First-principles data

Task: estimate the PBEsol result for rhombohedral HfSi₅C₆ [R3, rhombohedral] (ε_biax = -1.5% in the (0001) plane).
Answer: ΔE vs. the undeformed cell 7.725 meV/atom and direction-averaged in-plane stress σ_ip (positive for tension) -7.525 GPa

Task: estimate the r2SCAN+SOC result for orthorhombic GaIrLaCa [Amm2, orthorhombic].
Answer: mean density of states in a window of roughly ±0.2 eV centred on E_F 0.688 states/eV per atom and average Fermi velocity 3.266 10⁵ m/s

Q: What does r2SCAN+D3(BJ) give for monoclinic YLaK₂O₄ [P2/m, monoclinic] (remark: doubtful)?
A: The average electron effective mass is 0.74 m₀.

Q: What does r²SCAN give for cubic ordered Ga₀.₂₅Al₀.₇₅N [P4̄3m, cubic] (ε_biax = +0.75% in the (001) plane)?
A: The ΔE vs. the undeformed cell is 1.061 meV/atom and the direction-averaged in-plane stress σ_ip (positive for tension) is 2.100 GPa.

Q: What does PBEsol give for ScPd5As [P4/mmm]?
A: The mean density of states in a window of roughly ±0.2 eV centred on E_F is 0.225 states/eV per atom, the isotropic shear modulus μ (Hill approximation) is 66.79 GPa, the Hill Young's modulus E_H is 177.2 GPa, the elastic constant C11 is 240.1 GPa, the elastic constant C12 is 142.7 GPa and the elastic constant C13 is 128.4 GPa.

Task: estimate the PBEsol+DMFT result for CaRu2GeAs [I4mm] (-0.5% biaxial strain in the (100) plane).
Answer: largest screened d-shell local moment in the paramagnetic phase 0.088 μ_B, largest instantaneous d-shell magnetic moment 1.430 μ_B and quasiparticle mass renormalization 1.119

Q: What does HISS give for ramsdellite TiO2 [Pnma] (at 10 GPa)?
A: The mean atomic volume is 10.2 Å³/atom.
When TiO2 (Pnma) at ambient pressure is measured, the volume is 11.43 Å³/atom (diffraction).

Q: What does PBEsol give for tetragonal Al₄Ti₅Y [P4/mmm, tetragonal] (in the YSc₅Al₄ lattice)?
A: The magnetic moment is 0.25 μB per atom.